{"compound": "TiAgAl2", "space_group": "P-6m2", "method": "PET-MAD-S 1.6 (machine-learned potential)", "C44 [GPa]": 59.18, "Poisson's ratio νH in the Hill approximation": 0.272, "polycrystalline P-wave velocity [km/s]": 5.501, "transverse acoustic velocity vT in polycrystalline form [km/s]": 3.079, "θD^el [K]": 402.3}
{"compound": "tetragonal CoTi3", "space_group": "P4/mmm", "method": "EAM (force field)", "C44 [GPa]": 82.22, "Poisson's ratio νH in the Hill approximation": 0.375, "polycrystalline P-wave velocity [km/s]": 5.502, "transverse acoustic velocity vT in polycrystalline form [km/s]": 2.457, "θD^el [K]": 327.6}
{"compound": "rhombohedral TaWMoC2", "space_group": "R3m", "method": "PET-MAD-S 1.6 (machine-learned potential)", "C44 [GPa]": 152.0, "Poisson's ratio νH in the Hill approximation": 0.295, "polycrystalline P-wave velocity [km/s]": 5.717, "transverse acoustic velocity vT in polycrystalline form [km/s]": 3.082, "θD^el [K]": 447.3}
{"compound": "trigonal Au2CuIn", "space_group": "P3m1", "method": "PET-OMAD-S (machine-learned potential)", "C44 [GPa]": 33.67, "Poisson's ratio νH in the Hill approximation": 0.412, "polycrystalline P-wave velocity [km/s]": 3.251, "transverse acoustic velocity vT in polycrystalline form [km/s]": 1.256, "θD^el [K]": 165.1}
{"compound": "zinc-blende CdSe", "space_group": "F-43m", "lab value": "CdSe (P63mc): Poisson's ratio 0.38 (polycrystal, 295 K, from pulse-echo speeds of sound), longitudinal speed of sound 3.86 km/s (single crystal, 300 K, piezoelectrically active mode), transverse speed of sound 1.622 km/s (polycrystal, 295 K, ultrasonic pulse-echo), Debye temperature 181 K", "method": "PBEsol", "C44 [GPa]": 22.42, "Poisson's ratio νH in the Hill approximation": 0.366, "polycrystalline P-wave velocity [km/s]": 3.591, "transverse acoustic velocity vT in polycrystalline form [km/s]": 1.652, "θD^el [K]": 182.0}
{"compound": "trigonal NiRhAl", "space_group": "P3m1", "method": "MACE-MPA-0 (machine-learned potential)", "C44 [GPa]": 66.05, "Poisson's ratio νH in the Hill approximation": 0.316, "polycrystalline P-wave velocity [km/s]": 5.713, "transverse acoustic velocity vT in polycrystalline form [km/s]": 2.964, "θD^el [K]": 419.6}
{"compound": "cubic K", "space_group": "Im-3m", "lab value": "C44 1.9 GPa (bcc, 298 K), Poisson's ratio 0.35 (bcc, polycrystal, derived from measured elastic moduli)", "method": "PBEsol", "C44 [GPa]": 2.83, "Poisson's ratio νH in the Hill approximation": 0.345}
{"compound": "trigonal CaCd2As2", "space_group": "P-3m1", "method": "PET-OMAD-S (machine-learned potential)", "C44 [GPa]": 26.52, "Poisson's ratio νH in the Hill approximation": 0.268, "polycrystalline P-wave velocity [km/s]": 3.986, "transverse acoustic velocity vT in polycrystalline form [km/s]": 2.245, "θD^el [K]": 259.8}
{"compound": "tetragonal MgZn2S2Se", "space_group": "I-4m2", "method": "PET-OMat-S (machine-learned potential)", "C44 [GPa]": 34.83, "Poisson's ratio νH in the Hill approximation": 0.309, "polycrystalline P-wave velocity [km/s]": 5.044, "transverse acoustic velocity vT in polycrystalline form [km/s]": 2.652, "θD^el [K]": 313.7}
{"compound": "tetragonal TiVC2", "space_group": "P4/mmm", "method": "PET-OMAD-S (machine-learned potential)", "C44 [GPa]": 141.2, "Poisson's ratio νH in the Hill approximation": 0.225, "polycrystalline P-wave velocity [km/s]": 9.355, "transverse acoustic velocity vT in polycrystalline form [km/s]": 5.576, "θD^el [K]": 875.0}
{"compound": "rock-salt LuS", "method": "r2SCAN", "C44 [GPa]": 25.37, "polarization-averaged intraband plasma energy [eV]": 7.370, "direction-averaged resistivity scaling figure of merit (ρ0λ) [10⁻¹⁶ Ω m²]": 9.400, "Poisson's ratio νH in the Hill approximation": 0.299, "polycrystalline P-wave velocity [km/s]": 4.492, "transverse acoustic velocity vT in polycrystalline form [km/s]": 2.403}
{"compound": "trigonal Nb2MoCN2", "space_group": "P3m1", "method": "PET-MAD-S 1.6 (machine-learned potential)", "C44 [GPa]": 183.2, "Poisson's ratio νH in the Hill approximation": 0.215, "polycrystalline P-wave velocity [km/s]": 7.989, "transverse acoustic velocity vT in polycrystalline form [km/s]": 4.814, "θD^el [K]": 716.6}
{"compound": "rhombohedral RbLaS2", "space_group": "R-3m", "method": "PET-OMAD-S (machine-learned potential)", "C44 [GPa]": 20.28, "Poisson's ratio νH in the Hill approximation": 0.267, "polycrystalline P-wave velocity [km/s]": 3.753, "transverse acoustic velocity vT in polycrystalline form [km/s]": 2.116, "θD^el [K]": 226.3}
{"compound": "SiGe", "space_group": "P-3m1", "method": "PBEsol", "C44 [GPa]": 43.00, "Poisson's ratio νH in the Hill approximation": 0.232, "empirically estimated Vickers hardness [GPa]": 8.013, "polycrystalline P-wave velocity [km/s]": 6.215, "transverse acoustic velocity vT in polycrystalline form [km/s]": 3.673, "θD^el [K]": 437.3}
{"compound": "hexagonal TaNbN2", "space_group": "P-6m2", "method": "PBEsol", "C44 [GPa]": 244.8, "Poisson's ratio νH in the Hill approximation": 0.218, "polycrystalline P-wave velocity [km/s]": 7.568, "transverse acoustic velocity vT in polycrystalline form [km/s]": 4.543, "θD^el [K]": 680.1}
{"compound": "PbFCl-type PbFI", "method": "PET-OMAD-S (machine-learned potential)", "C44 [GPa]": 3.33, "Poisson's ratio νH in the Hill approximation": 0.262, "polycrystalline P-wave velocity [km/s]": 1.857, "transverse acoustic velocity vT in polycrystalline form [km/s]": 1.054, "θD^el [K]": 117.1}